Simulation summary

Q: What does PBEsol give for ordered Ga0.5Al0.5As0.5Sb0.5 (P3m1) (remark: without LO-TO splitting)?
A: The top zone-centre optical mode is 356 cm^-1.

Task: estimate the BLYP result for FeIr4 intermetallic (I4/m) (remark: not the ground state).
Answer: density of states within about 0.4 eV of the Fermi energy 1.055 states/eV per atom, spin polarisation of the electronic states near the Fermi level -1.06 % and maximum site-projected spin moment 2.909 μB

Task: estimate the evGW0@r2SCAN result for ordered PbZnS1.5Te0.5 (P3m1).
Answer: calculated E_gap 1.1 eV

Task: estimate the SOGGA result for hafnium copper germanide (HfCuGe) (P63/mmc).
Answer: calculated E_gap 0.0 eV

Task: estimate the PET-OMat-S (machine-learned potential) result for nickel boride (Ni2B) (C2/m).
Answer: lowest optical phonon frequency at Γ (imaginary shown as negative) 173.3 cm^-1

Q: What does MACE-MPA-0 (machine-learned potential) give for sodium thallium selenide (NaTlSe2) (P-6m2)?
A: The Hill-averaged shear modulus G_H is 7.40 GPa, the Young's modulus (Voigt–Reuss–Hill average) is 19.94 GPa, the C11 is 29.74 GPa, the C12 is 20.00 GPa, the C13 is 12.36 GPa and the C33 is 47.31 GPa.

Task: estimate the MACE-MPA-0+D3(BJ) (machine-learned potential) result for K3BO3 (P63/m).
Answer: incompressibility 20 GPa

Q: What does HSE06 give for cesium zinc copper selenide (CsZnCuSe2) (Cmme)?
A: The formation energy per atom is -0.9 eV per atom.

Task: estimate the r2SCAN0 result for LiFeZrSnO6 (R3) (remark: not the ground state; doubtful: it includes the strain energy of another functional's geometry).
Answer: ΔE_mix vs. R3 LiFeSn2O6 and R3 LiFeZr2O6 19.16 meV/atom

Q: What does r2SCAN+D3(BJ) give for Bi3S3O2 (I4/mmm) (-3% [100] uniaxial strain)?
A: The average volume per atom is 20 Å3/atom.
In experiments on unstrained Bi3S3O2 (I4/mmm), the volume is 20.31 Å³/atom (diffraction).

Q: What does r2SCAN+SOC give for CaPdAgGa intermetallic (R3m)?
A: The formation energy per atom is -0.5 eV per atom.

Q: What does PBEsol give for Ti2Bi intermetallic (I4/mmm) (under biaxial strain of +2% in the (100) plane)?
A: The lowest optical phonon frequency at Γ (imaginary shown as negative) is 61.59 cm^-1.